revPBE+D3 run on crocoite (PbCrO4) (remark: D3 may have made this false) finished: modulus of elasticity in shear (isotropic) = 16.5 GPa, E (polycrystalline average) = 42.3 GPa, polycrystalline Poisson's ratio ν = 0.278, c11 = 68.8 GPa, c12 = 5.4 GPa, c13 = 23.5 GPa
HSEsol run on thortveitite-type Mn2P2O7 finished: formation energy = -2.40 eV atom⁻¹
rVV10 run on chalcanthite (CuSO4·5H2O) finished: mean atomic volume = 8.6 Å^3/atom [experiment: volume = 8.72 Å³/atom (diffraction)]
SCAN run on sphalerite (ZnS) finished: theoretical minimum direct band gap = 2.68 eV [experiment: band gap = 3.6 eV (β, 0 K)]
r2SCAN run on Fe2VSn (space group Fm-3m) finished: unit-cell parameter a = 6.040 Å [experiment: a = 5.959 Å (diffraction)]
G0W0@r²SCAN run on Hg3AsS4Br (space group P63mc), on the r2SCAN structure finished: theoretical Eg = 2.65 eV [experiment: band gap = 2.43 eV (optical absorption)]
PBEsol run on CaTa2O6 (space group Pnma) finished: unit-cell parameter a = 11.074 Å, cell parameter along the b axis = 7.492 Å, c-axis lattice parameter = 5.336 Å [experiment: a = 11.068, b = 7.505, c = 5.378 Å (diffraction, on the paper's own axes)]
PBEsol run on Cs2SnP2Se6 (space group P2_1/c) finished: unit-cell parameter a = 10.066 Å, cell parameter along the b axis = 12.913 Å, c-axis lattice parameter = 10.988 Å, crystallographic angle β = 94.18 deg
PBEsol run on cubic BaZrO3 (space group Pm-3m) finished: unit-cell parameter a = 4.182 Å [experiment: a = 4.19 Å]
vdW-DF-cx run on rutile-type FeF2 finished: spin magnetic moment μS on the iron atom = 3.30 μB [experiment: ordered moment = 4.05 μB (rutile, powder, for Fe, neutron diffraction)]
vdW-DF-cx run on VCl3 (space group R-3) finished: formation energy = -1.41 eV atom⁻¹ [experiment: formation enthalpy = -580.8 kJ/mol (298 K, standard value quoted from the CRC Handbook)]
LAK run on Y5Sn3 (space group P6_3/mcm) finished: unit-cell parameter a = 9.074 Å, c-axis lattice parameter = 6.661 Å [experiment: a = 8.902, c = 6.536 Å (hexagonal, hP16)]